Simulation summary

| formula | space group | system | functional | remark | result | observed |
|---|---|---|---|---|---|---|
| C14 ScFe2 | P63/mmc | - | PBEsol | - | near-Fermi-level density of states (DOS, window half-width ≈ 0.4 eV) 0.951 states/eV per atom; spin polarization near E<sub>F</sub> 2.90 %; largest single-site spin moment (m<sub>max</sub>) 1.477 μB | - |
| MoSTe | R3m, #160 | 2D sheet, thickness 1 layer | HSE06@PBE | doubtful | EA 4.43 eV | - |
| InP | - | (110)-oriented film, ca. 10 Å thick, outermost indium exchanged for gallium | PBE | - | computed E<sub>g</sub> 0.00 eV | - |
| GeSi<sub>5</sub>N<sub>8</sub> | Pm, #6 | neutral V<sub>Si</sub> center (site 3 of 5), 28-atom simulation cell | PBEsol | doubtful: the moment doesn't fit the electron count, so bands are partly filled on this k-mesh | total spin magnetic moment of the cell 3.825 μB; largest single-site spin moment (m<sub>max</sub>) 0.624 μB | - |
| wurtzite CdTe(11-20) slab | - | film thickness 9.2 Å | optB88-vdW | - | EA 4.00 eV | CdTe (zinc blende, F-43m): electron affinity 4.3 eV |
| wurtzite GaSb | P63mc | (11-20) surface, 6.4 Å film | SevenNet-0 (machine-learned potential) | - | specific surface energy 0.31 J/m^2 | - |
| Pb<sub>2</sub>SSe(10-10) slab | R-3m, #166 | film thickness 3.7 Å | PBE | doubtful: it includes the strain energy of another functional's geometry | specific surface energy 0.40 J/m^2 | - |
| gamma''-NbNi<sub>3</sub> | I4/mmm, #139 | - | vdW-DF-C09 | doubtful: it includes the strain energy of another functional's geometry | enthalpy of formation -0.32 eV atom⁻¹ | NbNi3 (Pmmn): formation enthalpy -130 kJ/mol (give or take 0.049, by calorimetry) |
| CdI2-type MgCl<sub>2</sub> | - | 2D sheet, 2L | PBE0 | - | computed E<sub>g</sub> 7.88 eV | bulk MgCl2 (R-3m): band gap 9.2 eV |
| NiAs-type PtBi(11-20) slab | - | film thickness 6.5 Å | PBE | - | work function φ 4.45 eV | - |
| Rb<sub>2</sub>Zr<sub>3</sub>OF<sub>12</sub> | R-3m, #166 | Tl<sub>Rb</sub> center (site 3 of 3), 1/4 substitution | PBEsol | - | unit-cell edge length a 7.716 Å; c-axis lattice parameter 29.72 Å; avg. dopant–NN distance (6 neighbors) 2.837 Å; relative change in volume per atom -0.194 % | - |
| Cd3ZnTe4 | Cm | (010) surface, 9.0 Å film | r2SCAN | - | EA 3.37 eV | - |
| SnHfO3 | R-3 | - | r2SCAN+rVV10 | - | average electron effective mass 0.98 mₑ | - |
| NaLiB<sub>2</sub>O<sub>4</sub> | Pc, #7 | - | PBE+D3 | doubtful: it includes the strain energy of another functional's geometry | enthalpy of formation -2.34 eV atom⁻¹ | - |
| SnGeSi<sub>2</sub>O<sub>8</sub> | Pmmm, #47 | - | PBEsol | - | mean electronic dielectric constant ε<sub>∞</sub> 3.991; n<sub>∞</sub> (orientational average) 1.998 | - |
| Zr3TiN2 | Amm2 | (010) surface, 11.5 Å film | r2SCAN | - | work function φ 3.34 eV | - |
| Nb<sub>2</sub>GaC | P6<sub>3</sub>/mmc, #194 | neutral V<sub>Ga</sub> center, 32-atom cell, chemical potentials of the pure elements | rev-vdW-DF2 | doubtful: it includes the strain energy of another functional's geometry | formation energy 2.51 eV | - |
| HfZrSe<sub>4</sub> | C2/m, #12 | 2D sheet, 3L | r2SCAN+rVV10 | - | EA 5.24 eV | - |
| MoNiP2 | P-3m1 | neutral P vacancy, under +0.8% of biaxial strain in the (0001) plane (on the ordered crystal's own axes), 36-atom cell | PBEsol | - | near-Fermi-level density of states (DOS, window half-width ≈ 0.4 eV) 0.391 states/eV per atom | - |
| Rb<sub>2</sub>ClF | P4/mmm, #123 | - | LDA | - | computed E<sub>g</sub> 4.90 eV | - |
| Rb<sub>2</sub>Sn<sub>2</sub>O<sub>3</sub> | R-3m, #166 | neutral V<sub>Rb</sub> center (site 2 of 2), 28-atom simulation cell | PBEsol | doubtful: the moment doesn't fit the electron count, so bands are partly filled on this k-mesh | total spin magnetic moment of the cell 0.748 μB; largest single-site spin moment (m<sub>max</sub>) 0.039 μB | - |
| MgZnAl<sub>4</sub>O<sub>8</sub> | F-43m, #216 | - | PBEsol | - | unit-cell edge length a 8.101 Å | - |
| In<sub>3</sub>GaS<sub>6</sub> | R3, #146 | - | MACE-MPA-0 (machine-learned potential) | - | enthalpy of formation -0.50 eV atom⁻¹ | - |
| Sn3SSe5 | - | Bi substituting for Se (site 3 of 5) in a sheet, 1 in 15 | WC | doubtful | work function φ 5.05 eV | - |